DFT results

SnGe2SiO8 [No. 65], -1.5% uniaxial strain along [100]
functional: LDA
ΔE vs. the undeformed cell: 3.037 meV/atom
applied uniaxial stress (σ > 0 for tension): -6.893 GPa

Ta2NbCN2 [No. 6]
functional: PET-OMat-S (machine-learned potential)
Hill shear modulus: 161.3 GPa
E_Hill: 407.0 GPa

SnGeS2, sheet, +1.5% uniaxial strain in its plane, at right angles to a shortest lattice vector
functional: r²SCAN
calculated Eg: 1.14 eV

InS (indium sulfide), free-standing 2D crystal
functional: HSE06@PBE
ionization potential: 6.92 eV

AsF5 [No. 87], +1.6% biaxial strain in the (001) plane, other dimensions held
functional: LDA
calculated smallest direct gap: 4.372 eV

WNbSe2Te2 [No. 187]
functional: r2SCAN+D3(BJ)
N(E) within ~0.2 eV of EF: 0.693 states/eV per atom

Na3As-type Rb3Sb
functional: PBEsol
remark: doubtful: the gap is so narrow that the bands may be crossed or inverted
calculated Eg: 0.10 eV
expt.: Rb3Sb (cubic): band gap 1.0 eV (p-type)

WVTe4 (tungsten vanadium telluride), free-standing 2D crystal
functional: HSEsol
largest atomic spin magnetic moment: 1.381 μB

rhombohedral LaAlO3
functional: PBEsol
formation energy per atom: -3.45 eV atom⁻¹
expt.: formation enthalpy -3588 kJ/mol for La2Al2O6 (298 K)

wurtzite GaN, -0.5% uniaxial strain along [11-20]
functional: PBE
average strain perpendicular to the loading direction: 0.115 %

Hf2TiS3Se3, free-standing 2D crystal
functional: LDA
E_vac − E_CBM: 5.54 eV

pyrochlore Y2Ge2O7, +1.2% uniaxial strain along [111]
functional: PBE
electron effective mass: 0.31 mₑ

SbNbO4 [No. 52]
functional: PBE
remark: doubtful: it includes the strain energy of another functional's geometry
formation energy per atom: -2.05 eV atom⁻¹

HfZrTiN3 [P3m1]
functional: SCAN
N(E) within ~0.2 eV of EF: 0.331 states/eV per atom

GaAl2B3N6 [Cm], +0.75% uniaxial strain along [010]
functional: PBE+D3(BJ)
remark: doubtful
harmonic average of the effective mass of holes over crystal directions: 0.813 mₑ

BaSrHfSnO6 [No. 131], -4.5% biaxial strain in the (001) plane
functional: PBEsol
electron effective mass: 0.38 mₑ

In3GaP4 [P-43m], -2.4% biaxial strain in the (111) plane
functional: PBE
harmonic average of the effective mass of holes over crystal directions: 0.157 mₑ
ΔE vs. the undeformed cell: 13.27 meV/atom
average in-plane normal stress (+ tensile, − compressive): -3.631 GPa

intermetallic AgAl [No. 194]
functional: PBE
mean atomic volume: 17.0 Å^3/atom
expt.: AgAl (R-3m): volume 17.18 Å³/atom (diffraction)

MoSSe [P-6m2], -1.5% biaxial strain in the (0001) plane
functional: GFN1-xTB (tight binding)
remark: doubtful: it relaxed to a cell whose proportions differ from the given one's by over 8%
calculated smallest direct gap: 0.721 eV

Mo2Re2SSe7 [P3m1]
functional: r2SCAN+rVV10
N(E) within ~0.4 eV of EF: 0.571 states/eV per atom

AlCu [R-3m], +1% biaxial strain in the (10-10) plane
functional: CHGNet 0.3.0 (machine-learned potential)
mean atomic volume: 14.1 Å^3/atom
expt.: unstrained AlCu (C2/m): volume 14.03 Å³/atom (diffraction)

Nb3AlC2 (niobium aluminum carbide) [No. 194]
functional: PBE
remark: doubtful: it includes the strain energy of another functional's geometry
formation energy per atom: -0.62 eV atom⁻¹

BaSrTi2O6 [Fm-3m], -1% uniaxial strain along [001]
functional: CHGNet 0.3.0 (machine-learned potential)
ΔE vs. the undeformed cell: 0.809 meV/atom
applied uniaxial stress (σ > 0 for tension): -2.066 GPa

Ag2Ga2SeS3 [No. 1], P1 order with 50% unlike pairs
functional: LDA
remark: doubtful: it includes the strain energy of another functional's geometry
formation energy per atom: -0.42 eV atom⁻¹